Computed values

formula  symmetry  case  method  remark  result  observed
SC16 gallium monoarsenide  Pa-3, #205  -  GFN1-xTB (tight binding)  without LO-TO splitting  highest optical phonon frequency at Γ 231 cm^-1  GaAs (F-43m): highest zone-centre phonon 267.5 cm⁻¹ (zone-centre TO phonon)
Ni3CoSi8  Pm-3m, #221  -0.75% uniaxial strain along [110]  DFT (PBEsol)  -  room-temperature resistivity 8.2 uOhm cm  -
Li4K4SeS3  I4mm, #107  -  HSE06@PBE  -  calculated energy gap 4.06 eV  -
Mn3Pt2  P4/mmm  +2% uniaxial strain along [100]  WC  not the ground state; doubtful  net magnetization 1.83 μB per atom  -
Cs2SnHgBr6  R-3  -  HSE06 hybrid DFT  -  calculated lowest direct band-gap energy E_dir 1.736 eV; mh* (harmonic average over directions) 0.440 m_0  -
FeB-type hafnium monosilicide  -  +1.5% biaxial strain in the (100) plane  HSE12s  -  calculated energy gap 0.00 eV  -
HfTi2Sr3O9  P-3m1, #164  -  DFT (PBEsol)  -  mean atomic volume 12.4 Å³/atom  -
PtTiSSe3  Pm, #6  -  r2SCAN+D3(BJ)  without LO-TO splitting  highest optical phonon frequency at Γ 420 cm^-1  -
ZnMgSSe  P63mc, #186  at 4 GPa  HSE06 hybrid DFT  -  calculated lowest direct band-gap energy E_dir 3.371 eV  -
BaCuZn2  R-3m  -  DFT (PBEsol)  -  direction-averaged ρλ 11.81 10⁻¹⁶ Ω m²; basal-plane ρλ 10.32 10⁻¹⁶ Ω m²; out-of-plane (c-axis) ρλ product 16.57 10⁻¹⁶ Ω m²; νH 0.347  -
AuAg2Na3F6  C2/m, #12  -1.6% biaxial strain in the (001) plane  SevenNet-0 (machine-learned potential)  -  strain-induced change in total energy 1.120 meV/atom; avg. in-plane stress (+ = tension) -0.708 GPa  -
W3Ta2Mo  P-3m1, #164  -  SCAN+rVV10  -  E_form -0.13 eV atom⁻¹  -